First-principles data

According to DFT (r2SCAN), Al3PAsSb (Imm2) has a S-wave velocity of the polycrystalline material of 3.435 km/s and a θ_D^el of 393.6 K.
According to optB88-vdW, C40 tantalum digermanide has a volume per atom of 16.7 Å3/atom. Experiment gives it a volume of 15.79 Å³/atom (diffraction).
At the PBE+D3(BJ) level, zirconium chloride (P2/c) (-1.2% [100] uniaxial strain) shows a volume per atom of 27.4 Å3/atom. Experimentally, unstrained ZrCl4 (P2/c) has a volume of 27.82 Å³/atom (diffraction).
At the DFT (LDA) level, GeBi2Sb2Te7 (P-3m1) shows a theoretical band gap of 0.23 eV.
At the PET-OMat-S (machine-learned potential) level, ZnCoO2 (P3m1) (remark: not the ground state) shows a stiffness matrix element C44 of 32.18 GPa.
According to DFT (r2SCAN), Nb2TiHfSi4 (Pm) ((100) in-plane biaxial strain of -1.5%) has a volume per atom of 15.2 Å3/atom.
According to HSE06@PBE, rock-salt AgCl (Fm-3m) (-2% biaxial strain in the (111) plane) has a theoretical band gap of 2.30 eV. Experiment gives unstrained AgCl (rock-salt, Fm-3m) a band gap of 3.2 eV (300 K, indirect).
At the DFT (PBE) level, rock-salt hafnium(IV) carbide ((110) in-plane biaxial strain of -3%) shows a mass density of 13.10 g cm⁻³, a mean NN distance of 2.259 Å, a shortest Hf–neighbor distance in the first coordination shell of 2.259 Å, a longest Hf–X distance (X = first-shell neighbor) of 2.313 Å and a strain perpendicular to the (110) plane of 1.617 %. Experiment gives unstrained HfC (NaCl type, Fm-3m) a density of 12.6 g/cm³.
At the DFT (PBE) level, a freestanding sheet of Mo3S4Se2 (remark: doubtful) shows an ionisation energy of 5.43 eV.
According to SevenNet-0 (machine-learned potential), PdMgO2 (Pmna) has a lowest zone-centre optic mode frequency (negative when imaginary) of 103.4 cm^-1.
At the DFT (PBEsol) level, a sheet of NbS2I2 shows a theoretical E_g^dir of 1.516 eV.
At the WC level, PtTiSe2Te2 (P-3m1) (under 2 GPa) shows a magnetization M of 0.05 Bohr magnetons per atom.
At the DFT (PBEsol) level, Hf2SrBaO6 (P4/mmm) ((110) in-plane biaxial strain of +0.8%) shows a strain perpendicular to the (110) plane of -0.537 %.
According to PET-MAD-S 1.6 (machine-learned potential), AuLuPF (R3m) has a bulk elastic modulus of 152 GPa.
According to GFN1-xTB (tight binding), 14H-carborundum ((0001) in-plane biaxial strain of -0.8%) has a CBM effective mass of 0.64 mₑ. When unstrained SiC (α, wurtzite, P63mc) is measured, the electron mass is 0.6 m_e.
At the DFT (PBEsol) level, HfZrSr2O6 (Amm2) shows an E_f of -3.42 eV/atom.
According to PET-OMat-S (machine-learned potential), Al3Mo (P4/mmm) has an E_f of -0.02 eV/atom.
At the PET-OMat-S (machine-learned potential) level, TlZn3PAs2 (P-6m2) shows a volume per atom of 22.4 Å3/atom.
According to rev-vdW-DF2, carbon (R-3m) (-3% (0001) biaxial strain, out-of-plane dimension fixed) has a mean NN distance of 1.381 Å, a shortest C–neighbor distance in the first coordination shell of 1.381 Å and a longest C–X distance (X = first-shell neighbor) of 1.381 Å.
At the DFT (PBE) level, GaInO3 (R32) ((10-10) in-plane biaxial strain of -2.25%) shows a volume per atom of 11.4 Å3/atom. In experiments on unstrained GaInO3 (P63/mmc), the volume is 11.42 Å³/atom (diffraction).
According to DFT (r2SCAN), GeSi2C2Sn (Imm2) (under 3 GPa) has a longest C–X distance (X = first-shell neighbor) of 2.010 Å and a change in cell volume of -2.213 %.
According to SevenNet-l3i5 (machine-learned potential), MnCoPd3Ni3 (P-4m2) (-2% uniaxial strain along [001]) has a volume per atom of 12.9 Å3/atom.
According to PBE+D4, sodium hydrogen fluoride (R-3m) has a volume per atom of 12.2 Å3/atom. Experiment gives NaHF2 (R-3m) a volume of 11.98 Å³/atom (diffraction).
According to r²SCAN+rVV10, AlFe3O6 (R3) has a magnetization M of 0.50 Bohr magnetons per atom.
At the SevenNet-l3i5 (machine-learned potential) level, rock-salt RbBr (Fm-3m) (-1% biaxial strain in the (001) plane) shows an energy difference ΔE with respect to the unstrained lattice of 0.813 meV per atom and an average of the two in-plane principal stresses (tension taken as positive) of -0.302 GPa.
At the DFT (r2SCAN) level, Fe2RbS3 (Cmcm) (+0.8% [100] uniaxial strain) shows a magnetization M of 0.83 Bohr magnetons per atom.
At the DFT (PBEsol) level, Co4GeSi (P-6m2) (at 6 GPa) shows a density of electronic states g(E) within roughly 0.2 eV on either side of the Fermi level of 0.937 states/eV per atom.
According to PET-MAD-S 1.6 (machine-learned potential), Pb2GeSi5 (Cm) (remark: without LO-TO splitting) has a highest-frequency Γ mode without LO–TO splitting of 443 cm^-1.
At the optB88-vdW level, zinc-blende SiGe (F-43m) (remark: doubtful: it includes the strain energy of another functional's geometry) shows an energy relative to the ordered I212121 structure of 9.039 meV per atom.
According to SevenNet-0 (machine-learned potential), SnMg4SiO8 (P2/m) has a volume per atom of 10.2 Å3/atom.
According to hybrid DFT (HSE06), TiLa3O6 (Pm) has a largest local spin magnetic moment μ_spin of 0.735 μB.
According to DFT (PBEsol), Ta5Zr2C7 (C2/m) (remark: without LO-TO splitting) has a highest-frequency Γ mode without LO–TO splitting of 668 cm^-1.